DFT results

Calculations on KSnO<sub>3</sub> (P4mm) (+3.6% shear strain between [100] and [001]) with PET-MAD-S 1.6 (machine-learned potential) yield a total energy per atom referenced to zero strain of 1.687 meV/atom and a τ of 0.925 GPa.
Calculations on GeSiN<sub>2</sub>O (Cc) (+1% uniaxial strain along [010]) with MACE-MPA-0+D3(BJ) (machine-learned potential) yield an atomic volume of 13.0 Å³ per atom.
Calculations on WMoTe4 (P-6m2) with MACE-MPA-0+D3(BJ) (machine-learned potential) (remark: without LO-TO splitting) yield a top zone-centre optical mode of 261 cm^-1.
With DFT-LDA, we obtain for KMgSb (P4/nmm) a lowest optical phonon frequency at Γ (imaginary shown as negative) of 77.33 cm^-1.
With r2SCAN+rVV10, we obtain for Ca2HfSnO6 (Fm-3m) (on the lattice of Sr2HfSnO6) a computed band gap E<sub>g</sub> of 3.89 eV.
With DFT (PBEsol), we obtain for RuNiGa<sub>2</sub> (P4/mmm) (remark: doubtful: it includes the strain energy of another functional's geometry) a heat of formation of -0.38 eV per atom.
Calculations on a sheet of SnSeTe with PW91 yield a near-Fermi-level density of states (DOS, window half-width ≈ 0.2 eV) of 0.396 states/eV per atom.
Calculations on a sheet of MoSSe (+2% biaxial strain in its plane) with DFT (PBEsol) yield a hole eff. mass (directional harmonic avg.) of 3.110 m_e, a total energy per atom referenced to zero strain of 10.80 meV/atom and an avg. in-plane σ<sub>2D</sub> (tension > 0) of 2.948 N/m.
With DFT (PBE), we obtain for Fe3Ni5Zn2 (P4/mmm) an atomic volume of 11.6 Å³ per atom.
With rVV10, we obtain for PbAlSiH (P3m1) a crystal density of 5.580 g/cm3, a mean NN distance of 2.117 Å, a lattice constant a of 4.190 Å, a lattice parameter c of 5.153 Å and a ⟨d<sub>NN</sub>⟩ (Pb site, 3-fold coordination) of 2.559 Å.
With DFT (PBE), we obtain for spinel MnRh<sub>2</sub>O<sub>4</sub> (+4.5% shear strain between [001] and [110]) (remark: doubtful) a hole eff. mass (directional harmonic avg.) of 2.224 m_e.
Calculations on TaNbTe<sub>4</sub> (P-6m2) (+2% biaxial strain in the (0001) plane, other dimensions held) with r2SCAN meta-GGA yield a near-Fermi-level density of states (DOS, window half-width ≈ 0.2 eV) of 0.949 states/eV per atom.
With Stillinger-Weber (force field), we obtain for Zn3Se2Te (Imm2) (remark: without LO-TO splitting) a top zone-centre optical mode of 324 cm^-1.
With DFT (PBEsol), we obtain for aluminium tantalate (AlTaO<sub>4</sub>) (I4<sub>1</sub>/a) (remark: doubtful: it includes the strain energy of another functional's geometry) a relative energy vs. the P-4m2 polymorph of -146.8 meV/atom.
Experimentally, unstrained GaS (P63/mmc) has a volume of 21.57 Å³/atom (diffraction). Calculations on β-gallium monosulfide (P6<sub>3</sub>/mmc) (+3% biaxial strain in the (0001) plane) with PET-OMAD-S+D3(BJ) (machine-learned potential) yield an atomic volume of 21.2 Å³ per atom.
With r2SCAN meta-GGA, we obtain for NiAg<sub>11</sub>Sn<sub>3</sub>Sb (Pm) an atomic volume of 18.5 Å³ per atom.
Calculations on CrMoN<sub>2</sub> (R-3m) (on the lattice of CrNbN2) with DFT-LDA yield a net magnetization of 0.55 μB/atom.
With optB88-vdW, we obtain for LiIrAl<sub>2</sub> (Fm-3m) a near-Fermi-level density of states (DOS, window half-width ≈ 0.2 eV) of 0.389 states/eV per atom and an average Fermi velocity of 7.776 10⁵ m/s.
With DFT (PBE), we obtain for Li<sub>2</sub>VScO<sub>4</sub> (P2/m) a near-Fermi-level density of states (DOS, window half-width ≈ 0.2 eV) of 0.332 states/eV per atom, a DOS spin polarization near E<sub>F</sub> of 100 % and a largest single-site spin moment (m<sub>max</sub>) of 1.747 Bohr magnetons.
With DFT (PBE), we obtain for TaNb<sub>2</sub>N<sub>3</sub> (Cm) (-2.4% biaxial strain in the (001) plane, other dimensions held) a near-Fermi-level density of states (DOS, window half-width ≈ 0.2 eV) of 0.092 states/eV per atom.
With optB88-vdW, we obtain for SnGeSi (P3m1) a near-Fermi-level density of states (DOS, window half-width ≈ 0.2 eV) of 0.051 states/eV per atom.
In experiments on unstrained CuInS2 (I-42d), the highest zone-centre phonon is 328 cm⁻¹ (infrared spectroscopy). Calculations on CuAu-ordered copper indium disulfide (P-4m2) (-1% uniaxial strain along [100]) with PET-OMAD-S (machine-learned potential) (remark: without LO-TO splitting) yield a top zone-centre optical mode of 300 cm^-1.
Calculations on Cd<sub>2</sub>SeTe (P-4m2) with bond-order (force field) yield an atomic volume of 30.6 Å³ per atom.
Calculations on a sheet of CdTeMoO<sub>6</sub> with PBE0@PBE yield a computed minimum vertical band gap of 5.546 eV.